Task: estimate the HSE06+D3(BJ)-ATM result for In3Ga2AlP6 [C222] (on the lattice of In3Ga2AlAs6).
Answer: theoretical band gap 1.34 eV

Q: What does HSE06@PBE give for rhombohedral Cd2BiTaO6 [#148] (-1% equibiaxial strain in (0001))?
A: The theoretical band gap is 3.20 eV.

Task: estimate the SevenNet-l3i5+D3(BJ) (machine-learned potential) result for rhombohedral Al2PSb [#160] (P = 4 GPa) (remark: without LO-TO splitting).
Answer: highest zone-center phonon frequency 435 cm⁻¹

Task: estimate the GGA-PBEsol result for In4GaAlN6 [Cm].
Answer: mean electron effective mass 0.06 electron masses

Q: What does MACE-MPA-0 (machine-learned potential) give for NaLaHf2Te6 [Amm2]?
A: The volume is 36.0 Å³ per atom.

Q: What does rev-vdW-DF2 give for hexagonal Ge2Sb2Te5 [P-3m1] (+2.4% shear strain between [0001] and [1-100])?
A: The energy relative to the unstrained cell is 1.884 meV/atom and the shear stress is 0.856 GPa.

Task: estimate the RPBE result for tetragonal Ba2TiTaO6 [#123] (+2% equibiaxial strain in (001)).
Answer: density of states within about 0.2 eV of the Fermi level 0.249 states/eV per atom

Task: estimate the PBE+U result for hexagonal Sr2Ca2Mn3F14 [#189].
Answer: formation energy -3.66 eV per atom

Q: What does r2SCAN meta-GGA give for rhombohedral HfSiO4 [#166]?
A: The volume is 9.2 Å³ per atom.
Experimentally, HfSiO4 (I41/amd) has a volume of 10.73 Å³/atom (diffraction).

Q: What does rev-vdW-DF2 give for monoclinic ZrPtS4 [#10] (-3% equibiaxial strain in (100)) (remark: doubtful)?
A: The mean electron effective mass is 0.65 electron masses.

Q: What does HSE06 hybrid DFT give for tetragonal Hf2ZrTiS8 [#111] (P = 7.5 GPa)?
A: The theoretical smallest direct gap is 1.429 eV.

Task: estimate the r2SCAN+rVV10 result for rhombohedral Sc4C2Ge [#160].
Answer: density of states within about 0.2 eV of the Fermi level 0.414 states/eV per atom

Task: estimate the PBE+D3(BJ) result for monoclinic W4S5Te3 [#6].
Answer: volume 19.9 Å³ per atom

Task: estimate the GW (G0W0 from PBE) result for zinc-blende SiGe ((110) in-plane biaxial strain of +1.6%, no out-of-plane cell relaxation).
Answer: theoretical band gap 0.94 eV
When Si0.5Ge0.5 (alloy, amorphous) is measured, the optical gap is 1.43 eV (film, hydrogenated a-Si,Ge:H, about 50 at.% Ge, magnetron sputtered, Tauc plot).

Task: estimate the AM05 result for orthorhombic InAlAsSb [#25].
Answer: volume 29.0 Å³ per atom

Task: estimate the PET-OMat-S (machine-learned potential) result for orthorhombic Hf3Ti4N7 [#71].
Answer: lowest optical phonon at the zone centre (negative if imaginary) 84.03 cm⁻¹

Q: What does GGA-PBE give for rhombohedral MgO2 [#166]?
A: The lattice constant a is 3.203 Å, the lattice constant c is 10.45 Å, the density is 3.021 g/cm³, the mean distance to the nearest neighbour is 1.692 Å, the shortest distance from O to its first shell of neighbours is 1.487 Å and the longest distance from O to its first shell of neighbours is 1.487 Å.
Experiment gives MgO2 (Pa-3) a density of 3.3 g/cm³.

Task: estimate the GGA-PBE result for trigonal WMoN2 [#164] (under +1.5% shear between [0001] and [1-100]).
Answer: mean distance to the nearest neighbour 2.175 Å, shortest distance from Mo to its first shell of neighbours 2.177 Å and longest distance from Mo to its first shell of neighbours 2.202 Å

Task: estimate the mBJ result for Ga2InN3 [R3] (+0.8% uniaxial strain along [0001]).
Answer: hole mass (harmonic mean over directions) 0.524 m_e

Task: estimate the HSE06 hybrid DFT result for PbCd2Se3 [P-3m1].
Answer: theoretical smallest direct gap 1.513 eV

Task: estimate the PET-OMat-S (machine-learned potential) result for orthorhombic Ge4Si [#74] (-1.5% equibiaxial strain in (001)).
Answer: energy relative to the unstrained cell 3.971 meV/atom and mean in-plane stress, positive in tension -1.881 GPa

Task: estimate the GGA-PBE result for Cu.
Answer: bulk modulus 142 GPa
In experiments on it, the bulk modulus is 131 GPa (approximate).

Q: What does r2SCAN meta-GGA give for trigonal Ti4S5Se3 [#156] (ordering with P3m1 symmetry, 10% of pairs unlike) (remark: doubtful: it includes the strain energy of another functional's geometry)?
A: The formation energy is -1.25 eV per atom.

Q: What does GGA-PBEsol give for rhombohedral Sn2Si3C2Ge3 [#160] (remark: doubtful: it includes the strain energy of another functional's geometry)?
A: The formation energy is 0.41 eV per atom.

Q: What does GGA-PBEsol give for orthorhombic Ba2YGaS5 [#36] (-0.5% equibiaxial strain in (010))?
A: The energy relative to the unstrained cell is 0.308 meV/atom and the mean in-plane stress, positive in tension is -0.375 GPa.

Task: estimate the r2SCAN+rVV10 result for alpha-SnO [#129] (+2% equibiaxial strain in (001)) (remark: without LO-TO splitting).
Answer: highest zone-center phonon frequency 444 cm⁻¹

Q: What does GGA-PBEsol give for rhombohedral Li3Ni3AgO8 [#166]?
A: The lattice constant a is 5.840 Å, the lattice constant c is 14.18 Å, the density is 5.148 g/cm³, the mean distance to the nearest neighbour is 1.952 Å, the shortest distance from Ni to its first shell of neighbours is 1.883 Å and the longest distance from Ni to its first shell of neighbours is 2.070 Å.

Q: What does SevenNet-l3i5 (machine-learned potential) give for tetragonal W3ReO12 [#123]?
A: The bulk modulus is 225 GPa.

Q: What does PET-OMat-S (machine-learned potential) give for GaB3N2P2 [P3m1]?
A: The formation energy is -0.29 eV per atom.

Q: What does MACE-MPA-0 (machine-learned potential) give for cubic CsKO [#216] (remark: without LO-TO splitting)?
A: The highest zone-center phonon frequency is 136 cm⁻¹.

Q: What does rev-vdW-DF2 give for rhombohedral Sn2HfZrO6 [#160] (P = 6 GPa)?
A: The mean electron effective mass is 0.38 electron masses.

Q: What does PBE0 give for trigonal Ga3AlAs4 [#156] (ε = +3.6% along [0001], all other strain components zero)?
A: The theoretical band gap is 1.69 eV.
As measured, Ga0.75Al0.25As (alloy, F-43m) has a band gap of 1.81 eV (film, 300 K, direct, reflectivity).